## InGaZnO4 in R3m, rhombohedral, Pb_{Ga} center, 1/4 substitution
PBE+D3 results
remark: doubtful: it includes the strain energy of another functional's geometry
substitution energy E_sub: 3.90 eV

## A15 Mo3Ga, Li_{Ga} center, 1/8 substitution
PBE results
remark: doubtful: the average over energy may be far from the value at the Fermi level itself, and can even change the other way
density of states within about 0.4 eV of the Fermi energy: 0.459 states/eV per atom

## Sn3PbSe2Te2 in I4/mmm
LDA results
mean atomic volume: 28.4 A^3/atom

## Ti6V3WSi6 in P312
PET-MAD-S 1.6 (machine-learned potential) results
Voigt–Reuss–Hill shear modulus: 105.1 GPa
Young's modulus E in the Hill approximation: 257.5 GPa
highest Γ-point phonon frequency of the simulation cell: 429.7 cm^-1
mixing energy relative to Ti3V2Si3 and Ti3W2Si3 in the P63/mcm structure: -8.602 meV/atom
isotropic Poisson ratio (VRH): 0.225
vL (polycrystal): 7.222 km s⁻¹

## Mg3SbAsP4 in P-43m, cubic
PBE results
density of states within about 0.4 eV of the Fermi energy: 0.233 states/eV per atom

## Ca2N in R-3m, (11-20) surface, 5.3 Å film
PET-OMat-S (machine-learned potential) results
surface energy γ: 0.74 J m-2

## B1 MgO
rSCAN results
calculated band gap: 5.76 eV
expt.: band gap = 7.77 eV (reflectance)

## C40 TaGe2 (0001), 9.0 Å slab
BLYP results
remark: doubtful: it includes the strain energy of another functional's geometry
surface energy γ: 1.00 J m-2